DFT results

[HSE] mcbirneyite (Cu3V2O8), Br dopant on an O site (site 2 of 4), 1/16 substitution (remark: doubtful): calculated widest gap near the Fermi level = 1.585 eV; vs lab value: undoped Cu3V2O8 (P-1): band gap = 2.18 eV (powder, diffuse reflectance)
[optPBE-vdW] Co2Pd7Ni5 (space group P3m1, no. 156), Au dopant on a Ni site (site 5 of 5), 20% Au doping: density of states within about 0.4 eV of the Fermi level = 1.430 states/eV per atom, spin polarisation near the Fermi level = -58.46 %, net spin moment of the cell = 8.439 μB, largest spin moment on one atom = 1.985 μB
[r²SCAN] CoAgCu5 (space group I4mm, no. 107), neutral Cu vacancy (site 5 of 5), 35-atom supercell (remark: doubtful: the cells may be in different spin or electronic states, so their differences needn't come from the stated change): density of states within about 0.4 eV of the Fermi level = 0.379 states/eV per atom, spin polarisation near the Fermi level = -30.17 %, net spin moment of the cell = 9.428 μB, largest spin moment on one atom = 1.941 μB
[rev-vdW-DF2] Sr2Ca3Zn2 (space group P-1, no. 2): density of states within about 0.4 eV of the Fermi level = 1.148 states/eV per atom
[GGA-PBEsol] YRuGa (space group P-6m2, no. 187), neutral Ru vacancy, relative to the pure elements, supercell of 36 atoms: formation energy = 0.9 eV
[r²SCAN] Sr2NiGe2 (space group C2/m, no. 12): lattice constant a = 11.72 Å, lattice constant b = 4.340 Å, lattice constant c = 10.83 Å, density = 5.212 g/cm³, mean distance to the nearest neighbour = 2.729 Å, β of the conventional cell = 118.7 °
[OFR2] AuCu3 (space group I4/mmm, no. 139): density of states within about 0.2 eV of the Fermi level = 0.290 states/eV per atom, mean Fermi velocity = 10.28 10⁵ m/s
[r²SCAN] Mg6PtAg2 (space group P-3m1, no. 164): volume = 19 Å³/atom
[r²SCAN+D3(BJ)] NaBTiO4 (space group I-4, no. 82), Zn dopant on a B site, 1/5 substitution (remark: doubtful: it includes the strain energy of another functional's geometry): substitution energy = 5.3 eV
[HSE] InBP2(11-20) surface (space group P3m1, no. 156), film thickness 9.0 Å: calculated band gap = 1.2 eV
[GGA-PBEsol] Pt5Ni4Cu (space group P4/mmm, no. 123), Ga dopant on a Pt site (site 1 of 3), 10% Ga doping: density of states within about 0.4 eV of the Fermi level = 1.266 states/eV per atom, spin polarisation near the Fermi level = -26.06 %, net spin moment of the cell = 5.896 μB, largest spin moment on one atom = 0.722 μB
[rVV10] SnGeS2Se2 (space group P2_1/m, no. 11), 2D sheet, N = 2 layers (remark: doubtful: the gap is so narrow that the bands may be inverted): mean electron effective mass = 0.32 m_e